formula & symmetry & case & experimental value & functional & remark & result \\
\hline
delta1-molybdenum mononitride & - & - & MoN (P63mc): volume 10.01 Å³/atom (diffraction) & optB88-vdW & - & volume 10.3 Å³/atom \\
CaCu5-type YCo$_5$ & - & - & - & WC & doubtful: it includes the strain energy of another functional's geometry & formation energy -0.10 eV/atom \\
rhombohedral Mn$_2$SbPSe$_6$ & R3 & ε$_{biax}$ = +1.2% in the (0001) plane & - & rVV10 & - & volume 24.6 Å³/atom \\
PdSe & Fm-3m & - & - & r²SCAN & - & density of states within about 0.2 eV of the Fermi level 0.562 states/eV per atom; mean Fermi velocity 9.522 10⁵ m/s; energy relative to the P42/m structure 138.9 meV/atom \\
InGa3Se4 & P3m1 & - & - & PET-OMat-S+D3(BJ) (machine-learned potential) & - & lowest optical phonon at the zone centre (negative if imaginary) 19.08 cm⁻¹ \\
GeSi3O8 & Cmmm & - & - & GGA-PBEsol & - & calculated band gap 3.70 eV \\
tetragonal La$_2$Ag$_2$Ge$_3$O$_{10}$ & I4/mmm & - & - & rVV10 & doubtful: it includes the strain energy of another functional's geometry & formation energy -1.93 eV/atom \\
orthorhombic SnSi$_2$O$_6$ & C222 & - & - & SevenNet-l3i5 (machine-learned potential) & - & volume 16.6 Å³/atom \\
rhombohedral gallium phosphide & R$\bar{3}$m & - & GaP (F-43m): formation enthalpy -100 kJ/mol (298 K, thermochemical tables) & GGA-PBEsol & - & formation energy -0.26 eV/atom \\
Li$_2$MoO$_6$Ti & R3 & with the lattice vectors of Li$_2$HfMoO$_6$ & - & GGA-PBE & - & static dielectric constant 30.9 \\
Zr4Al3 & P6/mmm & +2.4% biaxial strain in the (0001) plane & - & LDA & - & density of states within about 0.2 eV of the Fermi level 0.513 states/eV per atom \\
tetragonal Fe$_3$Co$_2$Pt & P4/mmm & ε$_{biax}$ = -0.75% in the (001) plane & - & MACE-MPA-0 (machine-learned potential) & - & energy relative to the unstrained cell 0.222 meV/atom; mean in-plane stress, positive in tension -0.387 GPa \\